Calculated properties

Ba5Nb4O15 (space group P-3m1) | DFT-HSE06 (remark: without LO-TO splitting) | highest optical phonon frequency at Γ: 872 1/cm
W2Y2O7 (space group I4_1/a, #88) | r2SCAN+U (remark: without LO-TO splitting) | highest optical phonon frequency at Γ: 763 1/cm
mullite-type Ga4Bi2O9 | r2SCANh (remark: without LO-TO splitting) | highest optical phonon frequency at Γ: 879 1/cm; vs measured: highest zone-centre phonon = 851 cm⁻¹ (powder, FTIR absorption peak)
Ca5Te4Se (space group I-4m2, #119) | HSEsol (remark: without LO-TO splitting) | highest optical phonon frequency at Γ: 233 1/cm
Sc3YO6 (space group Ia-3, #206) | r2SCANh (remark: without LO-TO splitting) | highest optical phonon frequency at Γ: 661 1/cm
Cd2Si2AsP3 (space group C2, #5) | DFT-r2SCAN (remark: without LO-TO splitting) | highest optical phonon frequency at Γ: 475 1/cm
Cd4ZnS5 (space group R3m) | DFT-r2SCAN (remark: without LO-TO splitting) | highest optical phonon frequency at Γ: 325 1/cm
FeNd3O6 (space group Cmc2_1, #36) | DFT-r2SCAN (remark: without LO-TO splitting) | highest optical phonon frequency at Γ: 643 1/cm
Cd2TeO5 (space group C2/c) | PBE0 (remark: without LO-TO splitting) | highest optical phonon frequency at Γ: 787 1/cm
V9Sc7O24 (space group P1, #1) | r2SCAN+U (remark: without LO-TO splitting) | highest optical phonon frequency at Γ: 675 1/cm
MgV2O5 (space group Cmcm) | r2SCAN+U (remark: without LO-TO splitting) | highest optical phonon frequency at Γ: 1023 1/cm; vs measured: highest zone-centre phonon = 1002 cm⁻¹ (Raman scattering)
Hf7Ba2O16 (space group R-3, #148) | PBE0 (remark: without LO-TO splitting) | highest optical phonon frequency at Γ: 779 1/cm
calcite-type vanadium borate (space group R-3c, #167) | r2SCAN+U (remark: without LO-TO splitting) | highest optical phonon frequency at Γ: 1214 1/cm
CaRh2O4 (space group Pnma) | DFT-r2SCAN (remark: without LO-TO splitting) | highest optical phonon frequency at Γ: 663 1/cm
Zn4Te3S (space group Pmn21) | HSEsol (remark: without LO-TO splitting) | highest optical phonon frequency at Γ: 301 1/cm
SnGe7Te8 (space group R3m, #160) | r2SCAN+rVV10 (remark: without LO-TO splitting) | highest optical phonon frequency at Γ: 181 1/cm